{"formula": "monoclinic PbTi2O6", "sg": "No. 12", "xc": "hybrid DFT (HSE06)", "computed minimum direct band gap [eV]": 2.70, "ρ [g/cm3]": 6.18, "ΔE vs. competing phases [meV/atom]": 33}
{"formula": "tetragonal Ba2Ca2As2O", "sg": "No. 139", "xc": "hybrid DFT (HSE06)", "computed minimum direct band gap [eV]": 1.08, "computed SOC-corrected band gap [eV]": 0.96}
{"formula": "rhombohedral Bi2Sn3Te6", "sg": "No. 166", "xc": "hybrid DFT (HSE06)", "computed minimum direct band gap [eV]": 0.57, "computed SOC-corrected band gap [eV]": 0.00}
{"formula": "hexagonal La2Si3O9", "sg": "No. 176", "xc": "hybrid DFT (HSE06)", "computed minimum direct band gap [eV]": 6.45, "ρ [g/cm3]": 4.06, "ΔE vs. competing phases [meV/atom]": 34}
{"formula": "trigonal Mg2ZnO3", "sg": "No. 164", "xc": "hybrid DFT (HSE06)", "computed minimum direct band gap [eV]": 5.08}
{"formula": "rhombohedral Zn3Al2Se6", "sg": "No. 146", "xc": "hybrid DFT (HSE06)", "computed minimum direct band gap [eV]": 2.93}
{"formula": "tetragonal SrCuSF", "sg": "No. 129", "experiment": "band gap = 3.1 eV", "xc": "hybrid DFT (HSE06)", "computed minimum direct band gap [eV]": 2.96, "computed SOC-corrected band gap [eV]": 2.95}
{"formula": "tetragonal Cd4MnTe5", "sg": "No. 82", "experiment": "Cd4MnTe5 (alloy, F-43m): band gap = 1.72 eV (UV-visible-NIR absorption edge)", "xc": "hybrid DFT (HSE06)", "computed minimum direct band gap [eV]": 1.92, "computed SOC-corrected band gap [eV]": 1.71}
{"formula": "cubic ZrV2O7", "sg": "No. 205", "experiment": "optical gap = 2.05 eV (ceramic, 298 K, UV-vis absorption)", "xc": "r2SCAN+U", "computed minimum direct band gap [eV]": 3.04}
{"formula": "Pb4GeTeS4", "sg": "R3m", "xc": "hybrid DFT (HSE06)", "computed minimum direct band gap [eV]": 0.88}
{"formula": "podlesnoite (BaCa2(CO3)2F2)", "xc": "hybrid DFT (HSE06)", "computed minimum direct band gap [eV]": 6.83}
{"formula": "Rb2PaF7", "sg": "C2/c", "xc": "hybrid DFT (HSE06)", "computed minimum direct band gap [eV]": 6.39}
{"formula": "Cd2TeSe", "sg": "P-4m2", "xc": "hybrid DFT (HSE06)", "computed minimum direct band gap [eV]": 1.35}
{"formula": "Pb2Se5", "sg": "P1", "xc": "r2SCAN+rVV10", "computed minimum direct band gap [eV]": 0.57}
{"formula": "AgZnInSe3", "sg": "Cm", "xc": "hybrid DFT (HSE06)", "computed minimum direct band gap [eV]": 0.92}
{"formula": "Cu2ZnSiSeS3", "sg": "Pc", "xc": "hybrid DFT (HSE06)", "computed minimum direct band gap [eV]": 2.75, "ρ [g/cm3]": 4.30, "ΔE vs. competing phases [meV/atom]": 11}
{"formula": "ilmenite CdSnO3", "sg": "No. 148", "experiment": "band gap = 3.07 eV (ilmenite); CdSnO3 (perovskite type, Pnma): density = 7.615 g/cm³ (X-ray cell volume)", "xc": "hybrid DFT (HSE06)", "computed minimum direct band gap [eV]": 2.91, "computed SOC-corrected band gap [eV]": 2.84, "ρ [g/cm3]": 7.14, "ΔE vs. competing phases [meV/atom]": 5}
{"formula": "monoclinic LiTlCdSe3", "sg": "No. 8", "xc": "hybrid DFT (HSE06)", "computed minimum direct band gap [eV]": 1.43, "computed SOC-corrected band gap [eV]": 1.29}
{"formula": "rutile GeO2", "sg": "P42/mnm", "experiment": "band gap = 4.68 eV (rutile)", "xc": "r2SCAN+U", "computed minimum direct band gap [eV]": 2.51}
{"formula": "monoclinic InSb3Se6", "sg": "No. 11", "xc": "HSE06+D3", "computed minimum direct band gap [eV]": 0.63, "computed SOC-corrected band gap [eV]": 0.59, "ρ [g/cm3]": 6.20, "ΔE vs. competing phases [meV/atom]": 14}
{"formula": "monoclinic Mg8Sn8Sb15F", "sg": "No. 5", "xc": "HSEsol", "computed minimum direct band gap [eV]": 0.79, "ρ [g/cm3]": 4.80, "ΔE vs. competing phases [meV/atom]": 78}
{"formula": "Ba3ZnO4", "sg": "R-3c", "xc": "hybrid DFT (HSE06)", "computed minimum direct band gap [eV]": 3.49, "ρ [g/cm3]": 6.04, "ΔE vs. competing phases [meV/atom]": 34}
{"formula": "chalcopyrite CuGaS2", "sg": "No. 122", "experiment": "band gap = 2.53 eV, density = 4.35 g/cm³ (gallite, calculated from X-ray cell)", "xc": "hybrid DFT (HSE06)", "computed minimum direct band gap [eV]": 2.15, "ρ [g/cm3]": 4.32, "ΔE vs. competing phases [meV/atom]": -103}
{"formula": "rhombohedral Sc3AlO6", "sg": "No. 148", "xc": "DFT (r2SCAN)", "computed minimum direct band gap [eV]": 5.04}